Al2B2P3As (space group P3m1, trigonal), (11-20) face, 5.3 Å thick
functional: hybrid DFT (HSE06)
calculated smallest direct gap: 0.907 eV

ZrMgSe2 (space group P6_3/mmc, hexagonal)
functional: HISS
calculated smallest direct gap: 1.385 eV

GaIn7Se8 (space group R3m, rhombohedral), sheet, 2L
functional: rev-vdW-DF2
calculated smallest direct gap: 1.031 eV

Ga2STe2 (space group Imm2, orthorhombic), (100) face, 10.3 Å thick
functional: hybrid DFT (HSE06)
calculated smallest direct gap: 2.340 eV

Zn3HgCdSe5 (space group Imm2, orthorhombic), (100) face, 4.1 Å thick
functional: DFT (r2SCAN)
calculated smallest direct gap: 2.062 eV

Tl2Te3 (space group C2/c, monoclinic)
functional: SG4
calculated smallest direct gap: 0.645 eV
observed: band gap = 0.68 eV

SnMgAt4 (space group C2/m, monoclinic), sheet, 2L
functional: HSE06+D3
calculated smallest direct gap: 2.516 eV

Li5NBr2 (space group Immm)
functional: HISS
calculated smallest direct gap: 4.053 eV

orthorhombic-I HfO2, (010) face, 10.0 Å thick
functional: HISS+SOC
calculated smallest direct gap: 6.170 eV
observed: bulk HfO2 (phase not stated): smallest direct gap = 5.9 eV

AgCsCl2, (001) film, approximately 11 Å thick
functional: DFT-PBEsol
calculated smallest direct gap: 2.706 eV

ZrSSe (space group Pmn2_1, orthorhombic), sheet, 1L nanosheet
functional: TASK
calculated smallest direct gap: 1.578 eV

BiAsS3 (space group Pnma, orthorhombic)
functional: HISS
calculated smallest direct gap: 1.726 eV

TcKRb2O4 (space group I-4, tetragonal), (100) face, 15.8 Å thick
functional: hybrid DFT (HSE06)
calculated smallest direct gap: 1.730 eV

TaKO3 (space group R-3, rhombohedral)
functional: DFT (r2SCAN)
calculated smallest direct gap: 5.206 eV
observed: TaKO3 (Pm-3m): smallest direct gap = 4.35 eV (single crystal, spectroscopic ellipsometry)

SnYCsCl6 (space group P312, trigonal), (11-20) face, 14.3 Å thick
functional: HSE12s
calculated smallest direct gap: 4.580 eV

SnNa4Se4 (space group P-42_1c, tetragonal), (001) face, 14.5 Å thick
functional: hybrid DFT (HSE06)
calculated smallest direct gap: 2.564 eV